First-principles data

η′-Cu₆Sn₅, +3% biaxial strain parallel to (001) by WC → calculated band gap 0.00 eV [experiment: unstrained Cu6Sn5 (C2/c): band gap = 0 eV (metallic, no gap)]
Ni₃IrGe₂Si₂ (I4mm), uniaxial strain ∥ [110]: -3% by PBE → calculated band gap 0.00 eV